First-principles data

compound  symmetry  case  measured  method  remark  result
HP1-SiS₂  -  at 4 GPa  SiS2 (orthorhombic, Ibam) at ambient pressure: density 2.02 g/cm³  HSE06+D3  -  lattice parameter a 5.908 Å; length of lattice vector b 7.382 Å; lattice constant c 5.722 Å; mass per unit volume 2.545 g/cm3; mean nearest-neighbor separation 2.109 Å; shortest bond length from Si to its first coordination sphere 2.106 Å
ZnIn2SnO6  R-3  -  -  DFT-PBEsol  -  formation energy from the elements -1.54 eV atom⁻¹
K₂NbF₄  I4/mmm, no. 139  -  -  WC  -  density of states within about 0.2 eV of the Fermi energy 0.740 states/eV per atom
LaScNi₂  Amm2, no. 38  -  -  DFT-r2SCAN  -  formation energy from the elements -0.31 eV atom⁻¹
NbTa3  P42/mmc  -  -  DFT-PBEsol  -  average volume per atom 18.1 Å^3/atom
Cu3CdZn2O6  P3m1  -  -  AM05+U  doubtful  total magnetic moment per atom 0.24 μ_B/atom
BN  Fmm2, no. 42  -  BN (F-43m): volume 5.91 Å³/atom (diffraction)  r2SCAN+rVV10  -  average volume per atom 8.9 Å^3/atom
In₅PBi₂Sb₂  C2/m, no. 12  -  -  vdW-DF-cx  -  average volume per atom 27.9 Å^3/atom